Computed values

We ran DFT-LDA on beta-Zr2N2S and found that its static dielectric constant κ is 21.8.
When InGaAl2N4 [P-42m] is calculated with DFT (PBEsol), the unit-cell parameter a is 4.562 Å, the c lattice constant is 4.546 Å, the D_calc is 5.170 g/cc, the ⟨dNN⟩ is 1.945 Å, the shortest Al–X distance (X in the first shell) is 1.913 Å and the largest Al–ligand distance in the first coordination shell is 1.913 Å.
We ran HSE06@PBE on Sn2LaNbO6 [Fm-3m] and found that its calculated band-gap energy is 2.40 eV.
When a nanosheet of Sb2Se2Te (in-plane strain: +1.5%, biaxial) is calculated with DFT (r2SCAN), the energy relative to the unstrained structure is 3.424 meV atom⁻¹ and the mean normal membrane stress (tension positive) is 1.295 N/m.
When GeC2O6 [C222] is calculated with DFT (PBEsol), the calculated min. direct gap is 4.285 eV.
We ran DFT-LDA on ZB gallium arsenide and found that its volume per atom is 22.2 A^3/atom. Experiment gives GaAs (F-43m) a volume of 22.59 Å³/atom (diffraction).
When B1 chromium nitride is calculated with DFT (PBE) (remark: not the ground state), the bulk modulus B is 201 GPa. Experimentally, it has a bulk modulus of 257 GPa (powder, 300 K, synchrotron X-ray diffraction in a large-volume press).
We ran r2SCAN+rVV10 on hafnium silicon selenide [P4/nmm] and found that its minimum optical phonon frequency ω_min at the Γ point (imaginary modes negative) is 95.54 1/cm.